Calculations on rutile SnO2(100) surface (d_slab = 11.9 Å) with r2SCAN yield a calculated minimum direct band gap of 2.013 eV. In experiments on bulk SnO2 (rutile, P42/mnm), the band gap is 3.8 eV (powder, UV-vis-NIR diffuse reflectance).

With HSE06@PBE, we obtain for In4Se3S in Cm a calculated minimum direct band gap of 1.032 eV.

Calculations on gamma-InSe in R3m with LDA yield a calculated minimum direct band gap of 0.199 eV. Experiment gives InSe (R3m) a smallest direct gap of 1.35 eV (rhombohedral).

Calculations on the (11-20) surface of Mg4SSe3 in P-6m2 (11.1 Å film) with HSE06@PBE yield a calculated minimum direct band gap of 3.093 eV.

With PBE, we obtain for a two-dimensional structure of 2H-WTe2 in P63/mmc, No. 194 (2 monolayers) a calculated minimum direct band gap of 1.060 eV.

With PBE0@PBE, we obtain for a two-dimensional structure of CdSbSe3 in C2/m, No. 12 (2 monolayers) (remark: doubtful: the cells may differ in a second way, such as a distortion that only some of them made, so their differences needn't come from the stated change) a calculated minimum direct band gap of 1.507 eV.

Calculations on Pb2SnS2Se(11-20) surface in P3m1, No. 156 (d_slab = 4.3 Å) with HSEsol yield a calculated minimum direct band gap of 2.156 eV.

Calculations on ferroelectric LiNbO3(11-20) surface in R3c, No. 161 (d_slab = 7.8 Å) with HSE06@PBE yield a calculated minimum direct band gap of 4.917 eV. Experimentally, bulk LiNbO3 (R3c) has a smallest direct gap of 3.8 eV (single crystal, optical absorption).

Calculations on ordered In0.5Ga0.5N in P3m1, No. 156 with HSE06@PBE yield a calculated minimum direct band gap of 1.333 eV. When In0.5Ga0.5N (alloy, wurtzite, P63mc) is measured, the band gap is 1.75 eV (film, 295 K, optical absorption).

With PBEsol, we obtain for ordered Ge0.5Si0.5O2(100) surface in Cmmm, No. 65 (d_slab = 6.1 Å) a calculated minimum direct band gap of 3.346 eV.

Calculations on wurtzite MgO(10-10) surface in P63mc, No. 186 (d_slab = 8.6 Å) with r2SCAN yield a calculated minimum direct band gap of 3.628 eV. Experimentally, bulk MgO (rocksalt, Fm-3m) has a band gap of 7.5 eV (direct).

With PBE0@PBE, we obtain for cubic GaP a calculated minimum direct band gap of 3.146 eV. When it is measured, the smallest direct gap is 2.78 eV (zincblende, 300 K).

With HSE06, we obtain for rock-salt GaN in Fm-3m, No. 225 a calculated minimum direct band gap of 3.623 eV. As measured, GaN (P63mc) has a band gap of 3.4 eV (bulk).

Calculations on orthorhombic MgGeN2(100) surface in Pna21, No. 33 (d_slab = 13.7 Å) with HSE06@PBE yield a calculated minimum direct band gap of 2.749 eV. In experiments on MgGeN2 (Pna21), the band gap is 4.28 eV (film, optical transmittance).

Calculations on a two-dimensional structure of ordered GaSe0.5S0.5 in P-3m1, No. 164 (2 monolayers) with HSE06@PBE yield a calculated minimum direct band gap of 2.622 eV.

With PBEsol+D3, we obtain for InS in Pnnm, No. 58 a calculated minimum direct band gap of 1.618 eV. Experiment gives it a smallest direct gap of 2.44 eV (single crystal, 300 K, optical measurements).

Calculations on ordered AlP0.6As0.4(100) surface in Imm2, No. 44 (d_slab = 5.9 Å) with PBEsol yield a calculated minimum direct band gap of 0.508 eV.

Calculations on a two-dimensional structure of Sb2SeTe2 in R3m, No. 160 (layer count 1) with r²SCAN+D3(BJ) yield a calculated minimum direct band gap of 0.974 eV. In experiments on bulk Sb2SeTe2 (alloy, R-3m), the band gap is 0.24 eV (300 K, infrared transmission).

Calculations on hexagonal Na3Bi in P63/mmc, No. 194 with HSEsol yield a calculated minimum direct band gap of 0.223 eV. As measured, Na3Bi (P63/mmc) has a band gap of 0.36 eV (film, 1 layer, 5 K, scanning tunnelling spectroscopy).

Calculations on LiYNCl(11-20) surface in R3m, No. 160 (d_slab = 3.5 Å) with PBE yield a calculated minimum direct band gap of 1.916 eV.

With PBE0@PBE, we obtain for a two-dimensional structure of In3GaTe2Se2 in Cm, No. 8 (layer count 1) a calculated minimum direct band gap of 2.604 eV.

With PBEsol, we obtain for CdZnTe2 in R3m a calculated minimum direct band gap of 0.534 eV.

With PBE, we obtain for AgCuS(010) surface in Cmcm, No. 63 (d_slab = 13.5 Å) a calculated minimum direct band gap of 0.697 eV. Experiment gives bulk AgCuS (room-temperature orthorhombic (beta), Cmc21) a band gap of 1.25 eV (powder, 300 K, diffuse reflectance).

Calculations on GaAlAsP in Cm, No. 8 with r2SCAN yield a calculated minimum direct band gap of 2.050 eV.

With HSE06@PBE, we obtain for NaNO2(100) surface in Imm2, No. 44 (d_slab = 8.9 Å) a calculated minimum direct band gap of 4.391 eV. In the lab, bulk NaNO2 (Imm2) shows an optical gap of 3.14 eV (293 K).

Calculations on a two-dimensional structure of 3R-MoS2 (3 monolayers) with HSE06@PBE (remark: doubtful: the step to a band edge, which was taken from another method's bands, may not hold here) yield a calculated minimum direct band gap of 2.208 eV.

With HSE06@PBE, we obtain for InGaO3 II(10-10) surface (d_slab = 5.8 Å) a calculated minimum direct band gap of 2.874 eV. As measured, bulk InGaO3 (β-Ga2O3 type, C2/m) has a band gap of 3.3 eV (approximate).

Calculations on SnSi5C6(10-10) surface in P31m, No. 157 (d_slab = 14.3 Å) with HSE06 yield a calculated minimum direct band gap of 2.998 eV.

With HSE06@PBE, we obtain for ordered In0.5Al0.5Sb(11-20) surface in R3m, No. 160 (d_slab = 4.5 Å) a calculated minimum direct band gap of 1.901 eV.

With r²SCAN+D3(BJ), we obtain for CsCl-type CsBr(110) surface (d_slab = 15.0 Å) a calculated minimum direct band gap of 4.786 eV. When bulk CsBr (Pm-3m) is measured, the band gap is 7.3 eV.

Calculations on Cs2SiF6(110) surface in Fm-3m, No. 225 (d_slab = 9.4 Å) with PBEsol yield a calculated minimum direct band gap of 6.509 eV.

Calculations on SnGe2SeTe2 in P3m1, No. 156 with HSE06@PBE yield a calculated minimum direct band gap of 0.804 eV.